Calculated properties

compound; space group; case; functional; theoretical band gap [eV]; experiment
Pb2ZnSe3; Cc; on the lattice of Cd2ZnSe3; hybrid DFT (HSE06); 0.92; -
HfTi₅Mo₂Ga₄; C2/m; -; r²SCAN+SOC; 0.00; -
GaAl₂N₂Sb; Cm; -; hybrid DFT (HSE06); 0.00; -
Ti3Cu2; I4/mmm; on the lattice of Zr3Cu2; hybrid DFT (HSE06); 0.00; -
ZrTi₄NbN₆; P3m1; -; r²SCAN+SOC; 0.00; -
Hf₂ZrGa₃Al₆; Fmmm; under an applied pressure of 4 GPa; DFT (PBEsol); 0.00; -
ScInSb₂Te₆; R3m; -; optB86b-vdW; 0.00; -
CsRbSr₂As₂; P4mm; -; PBEsol+D3; 0.82; -
Ca₂ZnO₃; P-3m1; -; PBEsol+D3; 3.38; -
Ga₂AlAsN₂; P3m1; -; r²SCAN+SOC; 0.00; -
SrZrSeO6; P312; on the lattice of SrZrTeO6; GW (G0W0 from PBEsol); 3.64; -
CaNi₂AgZn₂; P-3m1; at the lattice parameters of CaAu₂AgZn₂; HSE03; 0.00; -
strontium orthogermanate; I4/mmm; -; RS-DDH+SOC; 5.47; -
zinc cyanamide; R-3m; -; GLLB-SC; 3.64; ZnCN2 (I-42d): band gap = 4.32 eV (indirect gap)
Ba3SiO5; I4/mcm; -; hybrid DFT (HSE06); 5.01; -
AlVO4; F-43m; +1% biaxial strain in the (001) plane; DFT (PBEsol); 3.30; -
AuSn₂; I4/mcm; -; MS1; 0.00; AuSn2 (Pbca): band gap = 0 eV (a metal, no gap)
Li₄In₃Ga; P4/mmm; -; r²SCAN+rVV10; 0.00; -
Sr3Bi2Se4Te2; R-3m; on the lattice of Sr3Bi2S4Te2; HSE06+D3(BJ); 1.06; -
CaZrH₆; Fm-3m; -; hybrid DFT (HSE06); 3.39; -
ScZr₄TaSi₄; P4/m; -; hybrid DFT (HSE06); 0.00; -
LiMgP; R-3m; -; evGW@r²SCAN; 2.86; LiMgP (cubic MgAgAs type (C1b, half-Heusler), F-43m): band gap = 2.3 eV (powder, 300 K, UV-Vis diffuse reflectance)
TiTaNi; Fmmm; -; HSE12+SOC; 0.00; -
Al₄HfTiO₁₀; Amm2; -; DFT (r2SCAN); 3.61; -
Cs₃H₂I; P-3m1; -; MS-B86bl; 3.40; -
Cs2KRbAu2P2; Pm; -; DFT (PBEsol); 0.94; -
Ga₅N₂Sb₃; R3m; -; DFT (PBEsol); 0.00; -
BaYZnAg₃; Cc; -; DFT (PBEsol); 0.00; -
Rb₂Na₂HfS₄; C222; -; DFT (r2SCAN); 3.34; -
LaCuSn; P6₃mc; at the lattice parameters of LaAuSn; hybrid DFT (HSE06); 0.00; -
Mo₂S₂SeTe; Cm; under biaxial strain of -2% in the (100) plane; HSEsol; 1.19; -
LaTeF; C2/m; -; DFT (LDA); 0.78; -